rev-vdW-DF2 run on Ba2MgH6 (Fm-3m, no. 225), (111) surface plane, film thickness 4.6 Å finished: calculated smallest direct gap = 2.905 eV
SG4 run on TaO2 (I41/a) (remark: doubtful: the gap is so narrow that the bands may be crossed or inverted) finished: calculated smallest direct gap = 0.426 eV [measured: TaO2 (P42/mnm): band gap = 0.3 eV (film, spectroscopic ellipsometry)]
HSE run on B4CO4, (110) slab, thickness t ≈ 12 Å (ordered-cell indices) finished: calculated smallest direct gap = 6.352 eV
r²SCAN+SOC run on MgSnP (R-3m, no. 166), (0001) surface plane, film thickness 9.1 Å finished: calculated smallest direct gap = 0.342 eV
r²SCAN run on BaSrCdAs2 (Cmc21, no. 36), (100) surface plane, film thickness 6.7 Å finished: calculated smallest direct gap = 0.706 eV
HISS run on NaO2Cl (C2/c), (010) surface, 12.9 Å film finished: calculated smallest direct gap = 5.264 eV
HISS run on ZrNH (F-43m, no. 216), (110) surface plane, film thickness 8.8 Å finished: calculated smallest direct gap = 2.785 eV
HSE03 run on Cd2ZnSeTe2 (Cm, no. 8), (010) surface plane, film thickness 4.4 Å finished: calculated smallest direct gap = 2.708 eV
BEEF-vdW run on ordered Bi2S1.5Se1.5 (Pmc21, no. 26) finished: calculated smallest direct gap = 1.180 eV
GGA-PBEsol run on Be2ZnTe3 (Cc, no. 9), (010) surface plane, film thickness 6.1 Å finished: calculated smallest direct gap = 1.512 eV
HISS+SOC run on BiAlO3 (Pcca, no. 54) finished: calculated smallest direct gap = 3.892 eV
HSE06+D3 run on TiMo2S3Se3 (Cm), sheet, 1 layer finished: calculated smallest direct gap = 0.893 eV
HSE06+D3(BJ) run on ordered W0.6Mo0.4S2 (Cm, no. 8) finished: calculated smallest direct gap = 2.176 eV
r²SCAN run on CsYCdBr6 (P312), (11-20) surface, 3.6 Å film finished: calculated smallest direct gap = 4.138 eV
HISS run on RbKSe5 (Cm, no. 8) finished: calculated smallest direct gap = 2.218 eV, hole mass (harmonic mean over directions) = 0.539 m_e
N12-SX run on BaTiF6, (11-20) film, about 7 Å thick, with H for the outermost F finished: calculated smallest direct gap = 4.345 eV
HSE run on ordered Ba0.5Sr0.5Te (R-3m, no. 166) finished: calculated smallest direct gap = 2.952 eV
HSE run on InHBr (C2/m, no. 12), (001) surface plane, film thickness 8.9 Å finished: calculated smallest direct gap = 3.275 eV
HSEsol run on NaAuC2 (P4/mmm, no. 123), (110) surface plane, film thickness 13.1 Å finished: calculated smallest direct gap = 2.263 eV
sX-LDA run on RhSbS (P213, no. 198), (001) surface plane, film thickness 9.0 Å finished: calculated smallest direct gap = 0.619 eV
sX-LDA run on strontium monotelluride (P63/mmc, no. 194), (11-20) surface plane, film thickness 11.5 Å finished: calculated smallest direct gap = 2.119 eV [measured: bulk SrTe (Fm-3m): smallest direct gap = 3.6 eV (optical spectroscopy)]
HSE run on ordered Hg0.5Zn0.5Se0.5Te0.5 (P3m1, no. 156), (11-20) surface plane, film thickness 6.4 Å finished: calculated smallest direct gap = 2.117 eV
HSE run on Cs2SrZn2S4 (C2/m, no. 12), (010) surface plane, film thickness 4.1 Å finished: calculated smallest direct gap = 2.679 eV
HSE run on tricalcium dinitride (P-3m1, no. 164), (10-11) surface plane, film thickness 8.9 Å finished: calculated smallest direct gap = 1.667 eV [measured: bulk Ca3N2 (α, anti-bixbyite, Ia-3): band gap = 1.55 eV]
HSE run on InGa2AlO6 (C2/c), (001) surface, 10.4 Å film finished: calculated smallest direct gap = 3.295 eV
HSE run on WInO4 (P21/c, no. 14), (001) surface plane, film thickness 10.6 Å finished: calculated smallest direct gap = 2.404 eV
HSE run on ordered CsYS1.5Te0.5 (P3m1, no. 156), (11-20) surface plane, film thickness 6.2 Å finished: calculated smallest direct gap = 2.389 eV
HSE run on BaSF (C2/m, no. 12), (100) surface plane, film thickness 8.8 Å finished: calculated smallest direct gap = 2.827 eV [measured: bulk BaSF (C2/m): band gap = 2.7 eV (optical reflectance)]
r²SCAN run on silver antimony disulfide (Pnma, no. 62), (010) surface plane, film thickness 9.6 Å finished: calculated smallest direct gap = 1.798 eV [measured: bulk AgSbS2 (miargyrite, monoclinic, Cc): band gap = 1.72 eV (powder, diffuse reflectance spectroscopy)]
sX-LDA run on LiI (Fm-3m), (110) surface, 6.3 Å film finished: calculated smallest direct gap = 3.643 eV [measured: bulk LiI (Fm-3m): band gap = 5.9 eV]
GGA-PBEsol run on P4N6O (Pnnm, no. 58), (010) surface plane, film thickness 3.4 Å finished: calculated smallest direct gap = 0.805 eV
HSE run on lithia (P42/mnm, no. 136), (110) surface plane, film thickness 12.1 Å finished: calculated smallest direct gap = 3.222 eV